Simulation summary

We ran r²SCAN on pseudobrookite TiSc2O5 and found that its a-axis lattice constant is 3.885 Å, its b-axis lattice constant is 10.28 Å, its length of lattice vector c is 10.08 Å, its mass density is 3.592 g/cm3, its mean nearest-neighbour distance is 1.974 Å and its mean interatomic distance between titanium and its 6 nearest neighbouring atoms is 1.993 Å. We ran GGA-PBEsol on Mn_Ti in Co7Ti4Ge6 in Im-3m, cubic (1/8 substitution) and found that its a-axis lattice constant is 7.550 Å, its average of the 12 shortest interatomic distances from the doping site is 2.672 Å and its relative change in volume per atom is -0.369 %. When CsBiSTe in R3m is calculated with HSE, the a-axis lattice constant is 4.385 Å, the length of lattice vector c is 25.56 Å, the mass density is 5.870 g/cm3, the mean nearest-neighbour distance is 3.099 Å and the mean interatomic distance between tellurium and its 3 nearest neighbouring atoms is 3.107 Å. We ran GGA-PBEsol on Nb_Si in Heusler Fe2MnSi (1/8 substitution) and found that its a-axis lattice constant is 5.563 Å, its average of the 8 shortest interatomic distances from the doping site is 2.478 Å and its relative change in volume per atom is 2.354 %. When Hf2Zr5TaON7 in P1 (middle pair) is calculated with r²SCAN, the a-axis lattice constant is 6.272 Å, the b-axis lattice constant is 6.337 Å, the length of lattice vector c is 9.970 Å and the d_min(O–O) is 3.150 Å. When Co6Fe5Si in Immm, orthorhombic is calculated with GGA-PBEsol, the a-axis lattice constant is 3.933 Å, the b-axis lattice constant is 5.605 Å, the length of lattice vector c is 11.81 Å, the mass density is 8.426 g/cm3, the mean nearest-neighbour distance is 2.400 Å and the separation of the closest pair of atoms is 2.389 Å. We ran HSE on IrMnZrGe in F-43m, cubic and found that its a-axis lattice constant is 6.186 Å, its mass density is 11.54 g/cm3, its mean nearest-neighbour distance is 2.678 Å and its mean interatomic distance between germanium and its 8 nearest neighbouring atoms is 2.678 Å. We ran r²SCAN on Ge substituting for Si (site 2 of 3) in YFe6Si6 in P6/mmm (1 in 18) and found that its a-axis lattice constant is 4.965 Å, its length of lattice vector c is 7.933 Å, its average of the 6 shortest interatomic distances from the doping site is 2.464 Å and its relative change in volume per atom is 0.638 %. We ran GGA-PBEsol on Ir_Ti in TiBaO3 in Amm2, orthorhombic (12.5% Ir substitution) and found that its a-axis lattice constant is 3.963 Å, its b-axis lattice constant is 5.633 Å, its length of lattice vector c is 5.639 Å, its average of the 6 shortest interatomic distances from the doping site is 2.006 Å and its relative change in volume per atom is -0.779 %. When Re substituting for Ge in LiNbO3-type ZnGeO3 in R3c (1 in 8) is calculated with r²SCAN, the a-axis lattice constant is 5.042 Å, the length of lattice vector c is 13.17 Å, the average of the 6 shortest interatomic distances from the doping site is 2.012 Å and the relative change in volume per atom is 1.957 %. When N_O in BiBa3NaO6 in R-3c, rhombohedral (1/24 substitution) is calculated with HSE, the a-axis lattice constant is 10.40 Å, the length of lattice vector c is 12.14 Å, the mean shortest interatomic distance from the doping site is 2.171 Å and the relative change in volume per atom is 0.546 %. We ran r²SCAN on CuPN2 in Fdd2, orthorhombic and found that its a-axis lattice constant is 6.308 Å, its b-axis lattice constant is 6.308 Å, its length of lattice vector c is 7.671 Å, its mass density is 5.332 g/cm3, its mean nearest-neighbour distance is 1.757 Å and its mean interatomic distance between nitrogen and its 2 nearest neighbouring atoms is 1.643 Å. We ran r2SCAN+D3(BJ) on 1T-NbS2 in P-3m1, trigonal and found that its a-axis lattice constant is 3.368 Å, its length of lattice vector c is 5.882 Å, its mass density is 4.513 g/cm3, its mean nearest-neighbour distance is 2.471 Å and its mean interatomic distance between sulfur and its 3 nearest neighbouring atoms is 2.471 Å. In the lab, NbS2 (P-3m1) shows a = 3.42, c = 5.938 Å (film, 293 K, synchrotron powder XRD). In the lab, NbS2 (phase not stated) shows a density of 4.4 g/cm³. We ran r²SCAN on Ni6Nb2Ta5 in R-3m, rhombohedral and found that its a-axis lattice constant is 4.893 Å, its length of lattice vector c is 26.82 Å, its mass density is 12.92 g/cm3, its mean nearest-neighbour distance is 2.563 Å and its separation of the closest pair of atoms is 2.406 Å. We ran r²SCAN on N_O (1-fold site) in VPbO3 in P4mm, tetragonal (8.33% N substitution) and found that its a-axis lattice constant is 3.775 Å, its length of lattice vector c is 4.719 Å, its mean shortest interatomic distance from the doping site is 1.632 Å and its relative change in volume per atom is -1.603 %. When Cl_O (1-fold site) in YBaP2O8 in P-3m1, trigonal (1/24 substitution) is calculated with r²SCAN, the a-axis lattice constant is 5.435 Å, the length of lattice vector c is 7.642 Å, the mean shortest interatomic distance from the doping site is 2.096 Å and the relative change in volume per atom is 1.565 %.